First-principles data

Q: What does HSE06, as a correction to r²SCAN+rVV10 give for the (100) surface of Si3As4 (space group P-43m)?
A: The HSE06 ionisation potential (IP) is 5.27 eV and the EA (HSE06) is 4.38 eV.

Task: estimate the r²SCAN+rVV10 result for the (001) face of InCaO$_{2}$Cl (space group C2/m).
Answer: semilocal EA 3.00 eV and VBM depth below vacuum (semi-local functional) 6.45 eV

Task: estimate the r²SCAN result for In$_{3}$CuP$_{2}$Te$_{2}$ (space group P-4m2).
Answer: mass density 5.39 g/cm^3, formation energy with respect to competing phases 12 meV atom⁻¹ and cohesive energy 3.16 eV atom⁻¹

Q: What does r²SCAN give for Zn$_{5}$Mn (space group Cmmm)?
A: The mass density is 7.57 g/cm^3, the formation energy with respect to competing phases is 8 meV atom⁻¹, the cohesive energy is 1.82 eV atom⁻¹ and the electronic DOS g(E$_{F}$) is 0.30 per eV per atom.

Task: estimate the r²SCAN+rVV10 result for Ir$_{2}$Hg$_{2}$O$_{7}$ (space group Fd-3m).
Answer: ΔH$_{f}$ -0.76 eV atom⁻¹

Task: estimate the r²SCAN result for Mg5Pd6Si (space group Cmmm).
Answer: magnetic moment 0.00 Bohr magnetons per atom

Task: estimate the r²SCAN result for NbZrTe$_{4}$ (space group C2/m).
Answer: mass density 6.35 g/cm^3, formation energy with respect to competing phases 50 meV atom⁻¹, cohesive energy 4.29 eV atom⁻¹ and electronic DOS g(E$_{F}$) 0.49 per eV per atom

Q: What does HSE give for DySCl (space group P21/c) (remark: 4f levels left out)?
A: The calculated direct gap E$_{g}$^dir is 3.75 eV and the calculated band-gap energy (incl. SOC) is 3.64 eV.

Task: estimate the r²SCAN result for Sc$_{3}$YO$_{6}$ (space group P2$_{1}$/m).
Answer: modulus of elasticity in shear 91 GPa and Young modulus 235 GPa

Task: estimate the r²SCAN result for the (10-14) face of ZrSc$_{4}$N$_{4}$ (space group R-3m).
Answer: WF 2.73 eV

Task: estimate the GGA-PBEsol result for a dilute In solute in Hf4N3 (space group R3m).
Answer: solution energy of In on the Hf site 1.68 eV, Hf-site substitutional solution enthalpy of In at solute saturation 2.15 eV and change in supercell volume on replacing one hafnium atom with indium 2.4 Å³

Task: estimate the GGA-PBEsol result for SrNi2Cd (space group Pmma).
Answer: ΔH$_{f}$ -0.14 eV atom⁻¹

Q: What does r²SCAN+rVV10 give for HfMnAs (space group Pnma)?
A: The modulus of elasticity in shear is 80 GPa and the Young modulus is 201 GPa.

Task: estimate the r²SCAN+rVV10 result for Ag$_{3}$CeTe$_{3}$ (space group R-3) (remark: the magnetic order is undecided).
Answer: magnetic moment 0.00 Bohr magnetons per atom

Task: estimate the r²SCAN result for NiAu3O6 (space group Cmmm).
Answer: ΔH$_{f}$ -0.14 eV atom⁻¹

Task: estimate the RPBE result for the (001) face of TiHf$_{3}$O$_{8}$ (space group I-42m).
Answer: E$_{ads}$(H) from RPBE 0.65 eV

Task: estimate the HSE result for TiPmSbO$_{6}$ (space group P312) (remark: 4f levels left out).
Answer: calculated direct gap E$_{g}$^dir 4.97 eV and calculated band-gap energy (incl. SOC) 4.75 eV

Task: estimate the r²SCAN result for TiGdGe (space group I4/mmm).
Answer: mean atomic volume 21.5 Å^3/atom
When it is measured, the volume is 21.17 Å³/atom (diffraction).

Task: estimate the r²SCAN result for the (011) surface of CaCo3Si2 (space group Imma).
Answer: WF 2.74 eV

Task: estimate the r²SCAN+rVV10 result for AuGeAs (space group C2).
Answer: mass density 8.95 g/cm^3, formation energy with respect to competing phases 36 meV atom⁻¹ and cohesive energy 3.72 eV atom⁻¹

Task: estimate the the study of a defect (r²SCAN, against HSE06's band edges) result for Se incorporated on the vanadium sublattice ($\mathrm{Se_{V}}$) in V$_{2}$Bi$_{24}$O$_{41}$ (space group P222).
Answer: formation energy of the defect with the Fermi level at mid-gap, under growth conditions that favour it 0.54 eV

Q: What does r²SCAN give for Cu$_{4}$ZrSc$_{5}$ (space group P4mm)?
A: The K$_{0}$ is 87 GPa.

Task: estimate the r²SCAN result for Sn$_{15}$Cu$_{48}$Sb (space group Fmm2).
Answer: mass density 9.13 g/cm^3, formation energy with respect to competing phases 33 meV atom⁻¹, cohesive energy 3.69 eV atom⁻¹ and electronic DOS g(E$_{F}$) 0.24 per eV per atom

Q: What does HSE give for Sr16Cu7FeO28 (space group P1)?
A: The calculated electronic band gap is 1.96 eV.

Q: What does r²SCAN give for the (311) face of Hg$_{27}$PS$_{26}$ (space group F-43m)?
A: The surface formation energy is 0.38 J m⁻².

Q: What does r²SCAN+rVV10 give for Ce4Te3S4 (space group C2/m) (remark: the magnetic order is undecided)?
A: The largest atomic magnetic moment is 1.00 μB, the spontaneous magnetization is 0.00 T and the energy by which FM order is favored over the best competing order is -1 meV per magnetic atom.

Task: estimate the r²SCAN result for the (001) face of In$_{5}$Cu$_{2}$Zr$_{4}$ (space group P2/m).
Answer: WF 4.20 eV

Q: What does r²SCAN+rVV10 give for a neutral Ag vacancy in Ag2HgSnTeS3 (space group Cm) (Ag-rich)?
A: The ΔE$_{f}$ is 0.46 eV.

Q: What does r²SCAN give for Co$_{3}$Nb$_{2}$Ge (space group P6$_{3}$/mmc)?
A: The mass density is 8.82 g/cm^3, the formation energy with respect to competing phases is 53 meV atom⁻¹, the cohesive energy is 5.40 eV atom⁻¹ and the electronic DOS g(E$_{F}$) is 0.63 per eV per atom.

Q: What does HSE06+D3 give for SrO$_{2}$H$_{2}$ (space group Pnma)?
A: The ΔH$_{f}$ is -1.97 eV atom⁻¹.
Measurements on it find a formation enthalpy of -959.4 kJ/mol (298 K).

Q: What does r²SCAN give for In2(CN2)3 (space group R-3c)?
A: The mass density is 3.75 g/cm^3, the formation energy with respect to competing phases is -2 meV atom⁻¹ and the cohesive energy is 5.16 eV atom⁻¹.

Q: What does r²SCAN+rVV10 give for MoSn$_{7}$Zn$_{8}$Ag$_{16}$Te$_{8}$S$_{24}$ (space group Cm)?
A: The mass density is 5.31 g/cm^3, the formation energy with respect to competing phases is 113 meV atom⁻¹ and the cohesive energy is 3.32 eV atom⁻¹.